Calculations on hexagonal MoP (+3% shear strain between [0001] and [11-20]) with PET-MAD-S 1.6 (machine-learned potential) (remark: without LO-TO splitting) yield a highest Γ-point phonon frequency of 386 cm-1. As measured, unstrained MoP (P-6m2) has a highest zone-centre phonon of 409 cm⁻¹ (single crystal, Raman at room temperature). With PET-OMAD-S (machine-learned potential), we obtain for Cu3AsS4 (space group P-43m) (remark: without LO-TO splitting) a highest Γ-point phonon frequency of 318 cm-1. With GGA-PBEsol, we obtain for Sr2IrH5 (space group I4mm) (+1.2% uniaxial strain along [001]) (remark: without LO-TO splitting) a highest Γ-point phonon frequency of 1947 cm-1. With PET-MAD-S 1.6 (machine-learned potential), we obtain for cubic Ra<sub>2</sub>LaMoO<sub>6</sub> (space group Fm-3m) (-1% biaxial strain in the (001) plane) (remark: without LO-TO splitting) a highest Γ-point phonon frequency of 697 cm-1. Calculations on orthorhombic LuPb (space group Cmcm) (on the lattice of ScPb) with HISS (remark: without LO-TO splitting) yield a highest Γ-point phonon frequency of 151 cm-1. With MACE-MPA-0 (machine-learned potential), we obtain for Ge2SSeTe2 (space group #44) (remark: doubtful: it relaxed to a cell whose proportions differ from the given one's by over 8%; without LO-TO splitting) a highest Γ-point phonon frequency of 224 cm-1. Calculations on cinnabar-type CdTe (+1.2% biaxial strain in the (10-10) plane) with GGA-PBEsol (remark: without LO-TO splitting) yield a highest Γ-point phonon frequency of 163 cm-1. In experiments on unstrained CdTe (F-43m), the highest zone-centre phonon is 141 cm⁻¹ (Raman scattering). Calculations on Ga2Si2O7 (space group C2/m) (on the lattice of Al2Si2O7) with GGA-PBEsol (remark: without LO-TO splitting) yield a highest Γ-point phonon frequency of 1231 cm-1. With PET-MAD-S 1.6+D3(BJ) (machine-learned potential), we obtain for MgPo (space group F-43m) (remark: without LO-TO splitting) a highest Γ-point phonon frequency of 233 cm-1. Calculations on trigonal CuIn<sub>2</sub>SnBi (space group P3m1) with r2SCAN meta-GGA (remark: without LO-TO splitting) yield a highest Γ-point phonon frequency of 161 cm-1. With GGA-PBEsol, we obtain for tetragonal PdNiGe (space group P4/nmm) (+1% uniaxial strain along [110]) (remark: without LO-TO splitting) a highest Γ-point phonon frequency of 299 cm-1. With PET-OMat-S (machine-learned potential), we obtain for orthorhombic RuCoAl (space group Cmcm) (+1.6% biaxial strain in the (001) plane, other dimensions held) (remark: without LO-TO splitting) a highest Γ-point phonon frequency of 386 cm-1. Calculations on Sc2AlF9 (space group P-3m1) (-1.6% biaxial strain in the (0001) plane) with r2SCAN+D3(BJ)-ATM (remark: without LO-TO splitting) yield a highest Γ-point phonon frequency of 720 cm-1. With PET-OMat-S (machine-learned potential), we obtain for rhombohedral LuTl<sub>2</sub>InCl<sub>6</sub> (space group R3) (remark: without LO-TO splitting) a highest Γ-point phonon frequency of 258 cm-1. Calculations on orthorhombic Ca<sub>2</sub>AgAu (space group Amm2) with GGA-PBEsol (remark: without LO-TO splitting) yield a highest Γ-point phonon frequency of 189 cm-1. Calculations on rhombohedral Sr<sub>2</sub>HgI<sub>4</sub> (space group R-3m) with vdW-DF2 (remark: without LO-TO splitting) yield a highest Γ-point phonon frequency of 145 cm-1.